Simulation summary

Calculations on the (11-20) facet of Cd4HgS5 (R3m, no. 160) with band alignment in G0W0 (on r²SCAN's bands) yield an E_vac − E_VBM at the G0W0 level of 6.91 eV and an E_vac − E_CBM (G0W0, most stable face) of 5.29 eV.

With r²SCAN, we obtain for CdBi2O4 (I41/amd, no. 141) an average volume per atom of 17.7 Å³ per atom. As measured, it has a volume of 17.49 Å³/atom (293 K, diffraction).

Calculations on Al6Sr4O12Te (I-43m, no. 217) with an estimate of Ce³⁺'s light (r²SCAN+U ΔSCF and a learned potential's force constants, scaled to measurement) yield an estimated Ce³⁺ 5d–4f photoluminescence (PL) energy of 3.58 eV.

With r²SCAN, we obtain for the (10-11) facet of AlNb2B6 (P6/mmm, no. 191) an E_vac − E_F of 4.44 eV.

Calculations on K3AuGe4 (Pmmn) with r²SCAN yield a formation energy from the elements of -0.32 eV per atom.

With GGA-PBEsol, we obtain for AuTlO2 (R-3m, no. 166) an average volume per atom of 16.2 Å³ per atom.

Calculations on MgBeSn2P4 (I-4) with r²SCAN yield an average volume per atom of 22.3 Å³ per atom.

Calculations on Pd5Fe2 (C2/c, no. 15) with r²SCAN yield a rigidity modulus of 50 GPa and a Young's modulus E of 138 GPa.